Li2LaGa intermetallic (space group Fm-3m)
functional: DFT (PBE)
mean Fermi velocity ⟨v_F⟩: 3.571 10⁵ m/s
Voigt–Reuss–Hill shear modulus: 23.34 GPa
polycrystalline Young's modulus (Hill): 58.85 GPa
elastic tensor component C11: 74.63 GPa
elastic tensor component C12: 24.14 GPa
elastic tensor component C44: 22.16 GPa

indium gallium nitride (InGa3N4) (space group Pc)
functional: DFT (PBE)
calculated electronic band gap: 0.95 eV
expt.: In0.25Ga0.75N (alloy, wurtzite, P63mc): band gap = 2.71 eV (film, spectroscopic ellipsometry)